First-principles data

According to HISS, C18H10Cl2N2 (P21/c) has a theoretical band gap of 3.2 eV. According to AK13, Bi2Sb4SeTe8 (P3m1) has a directionally averaged hole effective mass (harmonic mean) of 0.196 m_0. According to PBEsol, ε-cobalt monosilicide (+1% axial strain in the [111] direction) has an E$_{strained}$ − E$_{unstrained}$ of 1.069 meV per atom and a uniaxial stress (tension positive) of 3.229 GPa. According to HSE06, PtNi8CuSn2 (P3m1) has a theoretical band gap of 0.0 eV. According to PBEsol, UPdAs$_2$ (uranium palladium arsenide) (P4/nmm, tetragonal) has a cell volume per atom of 18 Å^3/atom. According to PBEsol, intermetallic Nb$_2$CoIr (Pmn2$_1$, orthorhombic) ((010) in-plane biaxial strain of -3%) has a density of states within about 0.2 eV of the Fermi energy of 0.726 states/eV per atom, an E$_{strained}$ − E$_{unstrained}$ of 9.434 meV per atom and an average in-plane stress (tensile positive) of -1.740 GPa. As measured, unstrained YNbO4 (monoclinic fergusonite, C2/c) has a band gap of 4.56 eV (powder, 300 K, diffuse reflectance). At the r2SCAN level, tetragonal yttrium niobate (I4$_1$/a, tetragonal) ((001) in-plane biaxial strain of -1%) shows a theoretical band gap of 4.4 eV. At the SevenNet-l3i5 (machine-learned potential) level, YW$_4$Cu$_3$O$_{12}$ (yttrium tungsten copper oxide) (Im-3, cubic) (remark: without LO-TO splitting) shows a highest Γ-point phonon frequency of 650 cm^-1. According to r2SCAN, Fr$_2$CuCl$_5$ (francium copper chloride) (P4/mmm, tetragonal) has a density of states within about 0.2 eV of the Fermi energy of 0.363 states/eV per atom and an electron spin polarization in an energy window around E$_F$ of 61.42 %. At the PBEsol level, intermetallic Mo$_4$Ag (I4/m, tetragonal) shows a ΔH$_f$ of 0.4 eV per atom. At the PBEsol level, Ti$_5$W$_3$CN$_3$ (Imm2, orthorhombic) shows a theoretical band gap of 0.0 eV. At the RPA@r2SCAN level, SbGaO3 (R3m) shows a ΔH$_f$ of -1.7 eV per atom. At the HSE06 level, intermetallic Zr$_2$Au$_4$Ag$_3$ (C2/m, monoclinic) shows a theoretical band gap of 0.0 eV. According to vdW-DF, ZrNi$_2$Si$_2$ (zirconium nickel silicide) (I4/mmm, tetragonal) has a density of states within about 0.2 eV of the Fermi energy of 0.580 states/eV per atom. At the PET-OMAD-S (machine-learned potential) level, intermetallic Y$_2$Ag (P-62m, hexagonal) (under 2 GPa) shows a cell volume per atom of 25 Å^3/atom. When C26H10F4S4 (P21/c) at ambient pressure is measured, the volume is 11.46 Å³/atom (113 K, diffraction). According to r2SCAN+D3(BJ), C26H10F4S4 (P21/c) (at 2 GPa) has a cell volume per atom of 10 Å^3/atom.